compound	symmetry	case	experimental value	functional	result
ThTe2I2	C2/m	-	volume 39.44 Å³/atom (diffraction)	r²SCAN+D4	volume per atom 41.0 Å3/atom
CaF2	I4/mmm	-	CaF2 (Fm-3m): volume 13.50 Å³/atom (100 K, diffraction)	PBE	volume per atom 12.4 Å3/atom
ClH₃LiN	#4	-	-	r²SCAN+rVV10	calculated offset of the lowest direct gap above the band gap Eg in a free-standing single layer 0.00 eV; ΔE_vac across an isolated layer 0.00 eV; calculated band gap increase from bulk to freestanding monolayer -0.22 eV; isolated-layer net areal moment density m/A 0 μB per nm²; area-normalized exfoliation energy 19.0 meV/Å^2
Mn₃SnZr₂	#166	-	-	PBE	net magnetic moment μ 0.23 Bohr magnetons per atom
AsI₃	#15	-	-	r²SCAN+D4	net magnetic moment μ 0.00 Bohr magnetons per atom
EuO₃Si	#19	-	-	r²SCAN	net magnetic moment μ 1.40 Bohr magnetons per atom
CsInBr4	I-4	-	-	a fit to the RPA's screening (on r²SCAN's bands)	inverse range of the dielectric screening 1.18 Å⁻¹
BaF₃H	#11	-	-	G₀W₀@r²SCAN (with r²SCAN's spin-orbit coupling added)	calculated G0W0+SOC direct band gap 11.57 eV; calculated Eg,dir − Eg (G0W0+SOC) 0.05 eV
CsPd2AuSe4	Cmmm	-	-	HSEsol	calculated energy gap 1.28 eV
LiCrPO4	P21/m	-	-	r²SCAN+U+rVV10	net magnetic moment μ 0.00 Bohr magnetons per atom
Ag₂GdMg	#225	-	-	r²SCAN+rVV10	D_calc 7.77 g/cc; energy above the convex hull of competing phases -12 meV/atom; energy of cohesion 3.35 eV/atom; DOS(EF) 0.69 per eV per atom
FePtSn₂Ta₂	#160	ISPIN = 1	-	r²SCAN	formation energy from the elements -0.32 eV/atom